Computed values

* Sr2SeSO2 (Cc, #9), +3% (001) biaxial strain: GGA-PBEsol longest center-to-vertex distance in the S coordination polyhedron 1.710 Å, out-of-plane strain ε⊥ for the (001) orientation -2.714 %
* CaZnO2 (I4_1/amd, #141): GW (G₀W₀@PBEsol) calculated E_gap 4.07 eV
* bismuth chromite (BiCrO3) (R32, #155): r²SCAN electron effective mass m* 1.29 m0
* MnZnOTe (P3m1, #156), -1% (0001) biaxial strain: GGA-PBE V/N 20.5 Å³/atom
* LAO (LaAlO3) (Imma, #74): r²SCAN calculated E_gap 4.35 eV [observed: LaAlO3 (amorphous): band gap 5.6 eV]
* AgCuSn2 (P-3m1, #164): SevenNet-0 (machine-learned potential) V/N 21.5 Å³/atom
* CsPbBr2Cl (P4/mmm, #123), -1% (110) biaxial strain: PET-MAD-S 1.6 (machine-learned potential) elastic strain energy 0.882 meV per atom, mean in-plane stress (negative in compression) -0.357 GPa
* PtMoTe4 (P-3m1): rev-vdW-DF2 lattice parameter a 3.881 Å, lattice parameter c 11.76 Å, crystal density 8.673 g/cm^3, avg. NN distance rNN 2.729 Å
* RuFe (Cmmm), at 12 GPa: GGA-PBEsol average DOS within approximately ±0.2 eV of the Fermi level 1.270 states/eV per atom, average band velocity magnitude at EF 3.753 10⁵ m/s, spin polarization ratio near the Fermi energy -0.35 %, maximum local spin moment 2.601 Bohr magnetons
* BST50 (BaSrTi2O6) (P4/mmm, #123), -0.8% [110] uniaxial strain: GGA-PBEsol electron effective mass m* 0.56 m0
* boron nitride (BN) (Fmm2, #42), under uniaxial strain of +2.4% in the [100] direction, other dimensions fixed: GFN1-xTB (tight binding) calculated E_gap 3.70 eV [observed: unstrained BN (hexagonal (h-BN), P63/mmc): band gap 5.8 eV (reflection)]
* CdInAlO4 (R3m): GGA-PBE formation energy from the elements -1.87 eV per atom
* Sn3SeTe2 (P-3m1), at 1 GPa: optB86b-vdW V/N 29.7 Å³/atom
* NbW2Mo (P2/m, #10): GGA-PBE average DOS within approximately ±0.2 eV of the Fermi level 0.425 states/eV per atom, average band velocity magnitude at EF 7.575 10⁵ m/s
* GeSi5 (I-4m2): Tersoff (force field) lowest optical-branch frequency at the BZ center (negative for an imaginary mode) 166.9 1/cm
* Pb2ZrNbO6 (P4mm): r²SCAN crystal density 8.109 g/cm^3, avg. NN distance rNN 2.089 Å, lattice parameter a 5.803 Å, lattice parameter c 4.223 Å, closest interatomic contact involving lead 2.546 Å
* cubic perovskite BaFeO3, alternating spin-up and spin-down (110) planes: GGA-PBE average DOS within approximately ±0.4 eV of the Fermi level 0.259 states/eV per atom, maximum local spin moment 3.006 Bohr magnetons, E − EFM (reference started ferromagnetic) 95.28 meV per Fe atom
* HfZrTi2Ge4Si4 (C222, #21), -0.75% [010] uniaxial strain: LAK average DOS within approximately ±0.4 eV of the Fermi level 0.315 states/eV per atom
* Ta5VN6 (P-6, #174), +0.5% [1-100] uniaxial strain: GGA-PBEsol V/N 10.9 Å³/atom
* Cs4BiTaCl12 (R-3m), +1% biaxial strain in the (0001) plane, other dimensions held: GGA-PBE avg. NN distance rNN 2.772 Å, minimum first-shell distance around Ta 2.375 Å, longest center-to-vertex distance in the Ta coordination polyhedron 2.375 Å
* D019 Ti3In: revPBE (remark: doubtful) average DOS within approximately ±0.2 eV of the Fermi level 0.849 states/eV per atom
* TaSi4C5 (R3m): WC average DOS within approximately ±0.2 eV of the Fermi level 0.273 states/eV per atom
* hexagonal copper(II) selenide: PET-OMAD-S (machine-learned potential) V/N 19.4 Å³/atom [observed: volume 19.31 Å³/atom (diffraction)]
* Al4PAsSb2 (Cm, #8), +2% equibiaxial strain in (100), other strain components zero: MACE-MPA-0+D3(BJ) (machine-learned potential) elastic strain energy 9.737 meV per atom, mean in-plane stress (negative in compression) 3.001 GPa
* CrPtS4 (P2/m), +1% biaxial strain in the (100) plane: HSE magnetic moment 0.46 μB/atom
* Sc4Al3N7 (R3m, #160): MACE-MPA-0 (machine-learned potential) (remark: without LO-TO splitting) ω_max(Γ) 693 1/cm
* Sc4In3N7 (R-3m, #166), R-3m-ordered, unlike-pair fraction 43%: PET-OMAD-S (machine-learned potential) bulk modulus K 187 GPa
* KLiH2Te2 (Pm, #6): optB88-vdW electron effective mass m* 0.52 m0
* CuAu-ordered silver indium selenide: SevenNet-l3i5 (machine-learned potential) V/N 29.1 Å³/atom [observed: AgInSe2 (I-42d): volume 27.27 Å³/atom (diffraction)]
* α-cristobalite silica (P4_12_12, #92), -2% [110] uniaxial strain: GGA-PBE mean lateral strain ε_lat -0.029 %
* zirconium diarsenide (ZrAs2) (Pnma, #62), [100], [010] shear strain component = +2.25%: r²SCAN average DOS within approximately ±0.4 eV of the Fermi level 0.163 states/eV per atom, elastic strain energy 3.211 meV per atom, tangential stress 2.354 GPa
* ScAl3O6 (P-3m1, #164), -3% equibiaxial strain in (0001), other strain components zero: GGA-PBEsol calculated E_gap 4.02 eV